Simulation summary

## BiSnCu2Au2 in Cmcm
DFT-r2SCAN results
volume: 19.2 Å³ per atom

## AgIr3Ti8 in P4/mmm
PET-OMat-S (machine-learned potential) results
formation energy: -0.54 eV per atom

## ZnSnSe2 in P3m1
vdW-DF2 results
remark: doubtful: the gap is so narrow that the bands may be crossed or inverted
calculated smallest direct gap: 0.122 eV

## CI4 in I-42m, -0.8% uniaxial strain along [110]
HSE06+D3 results
lattice constant a: 6.426 Å
lattice constant c: 9.801 Å
density: 4.264 g/cm³
mean distance to the nearest neighbour: 2.151 Å
shortest distance from I to its first shell of neighbours: 2.151 Å
longest distance from I to its first shell of neighbours: 2.151 Å
observed: unstrained CI4 (I-42m): a = 6.42, c = 9.576 Å (298 K, neutron powder diffraction); unstrained CI4 (phase not stated): density 4.32 g/cm³

## Lu2Si2O7 in C2/m, at 3 GPa
WC results
hole mass (harmonic mean over directions): 2.551 m_e

## NiSi2P3 in Imm2
DFT-r2SCAN results
density of states within about 0.2 eV of the Fermi level: 0.217 states/eV per atom

## SrAs2Se3S in P1, P1 order with 41% unlike pairs
DFT-PBEsol results
energy relative to the P1 order with 54% unlike pairs: 7.582 meV/atom

## NiW3Ti2 in C2, at 6 GPa
DFT-r2SCAN results
volume: 15.0 Å³ per atom